Computed values

Task: estimate the PBEsol result for cubic LaPb<sub>2</sub>PO<sub>6</sub> (Fm-3m).
Answer: average electron effective mass 0.31 m_e

Q: What does PBEsol give for tetragonal Bi<sub>2</sub>Pt (I4/mmm)?
A: The lowest zone-center optical phonon frequency (negative if imaginary) is 37.48 cm-1.

Q: What does r2SCAN give for the point defect Ta<sub>W</sub> (site 3 of 3) in monoclinic ordered W<sub>0.6</sub>Mo<sub>0.4</sub>N (Cm) (16.7% Ta substitution) (remark: doubtful: the cells may differ in a second way, such as a distortion that only some of them made, so their differences needn't come from the stated change)?
A: The density of states within about 0.4 eV of the Fermi energy is 0.462 states/eV per atom.

Q: What does vdW-DF-cx give for orthorhombic WGeSi (Amm2)?
A: The density of states within about 0.4 eV of the Fermi energy is 0.199 states/eV per atom.

Q: What does PBE give for trigonal AlGa<sub>5</sub>P<sub>4</sub>As<sub>2</sub> (P3m1)?
A: The calculated width of the largest electronic gap close to E<sub>F</sub> is 0.956 eV and the calculated energy of the lowest unoccupied state relative to the highest occupied state is 0.956 eV.

Task: estimate the PBE+D3(BJ) result for a sheet of InGaSe2 (P-3m1) (3 layers).
Answer: calculated smallest valence-to-conduction band gap at the same k-point 0.902 eV

In the lab, SnZnP2 (I-42d) shows an ionisation energy of 5.2 eV.
Q: What does vdW-DF-cx give for a (110)-oriented surface of chalcopyrite SnZnP<sub>2</sub> (I-42d) (6.0 Å thick film)?
A: The ionisation energy is 5.07 eV.

Q: What does PBE give for a (0001)-oriented surface of rhombohedral Cu<sub>3</sub>InO<sub>2</sub> (R-3m) (9.8 Å thick film)?
A: The γ<sub>surf</sub> is 0.10 J m-2.

Task: estimate the MS2 result for a (11-20)-oriented surface of trigonal ordered AlAs<sub>0.5</sub>Sb<sub>0.5</sub> (P3m1) (10.4 Å thick film) (remark: doubtful: it includes the strain energy of another functional's geometry).
Answer: γ<sub>surf</sub> 0.63 J m-2

Q: What does r2SCAN give for the point defect V<sub>N</sub><sup>0</sup> (site 1 of 8) in monoclinic ordered Si<sub>0.5</sub>Ge<sub>2.5</sub>N<sub>4</sub> (Pm) (28-atom supercell)?
A: The net spin magnetization integrated over the cell is 1 Bohr magnetons and the largest atomic spin magnetic moment is 0.219 Bohr magnetons.

In experiments on bulk InAgO2 (3-layer polytype, R-3m), the smallest direct gap is 3.0 eV (powder, diffuse reflectance).
Task: estimate the optB88-vdW result for a (11-20)-oriented surface of 3R-InAgO<sub>2</sub> (6.6 Å thick film).
Answer: calculated smallest valence-to-conduction band gap at the same k-point 0.606 eV

Q: What does LDA give for monoclinic Sn<sub>3</sub>TiS<sub>4</sub>Se<sub>4</sub> (C2/m)?
A: The density of states within about 0.4 eV of the Fermi energy is 0.338 states/eV per atom.

Q: What does LDA give for tetragonal Na<sub>3</sub>Cl<sub>2</sub>Br (I4/mmm) (remark: doubtful: it includes the strain energy of another functional's geometry)?
A: The heat of formation is -1.96 eV per atom.

Q: What does rSCAN give for zinc-blende SnC (F-43m)?
A: The calculated energy band gap is 1.00 eV.

Q: What does LDA give for a (110)-oriented surface of L21 AlCu<sub>2</sub>Zr (6.6 Å thick film)?
A: The density of states within about 0.2 eV of the Fermi energy is 0.616 states/eV per atom.

Task: estimate the PBE+D3 result for monoclinic BaSeS (Cc) (remark: doubtful).
Answer: m<sub>h</sub>* (harmonic average over directions) 1.410 m_e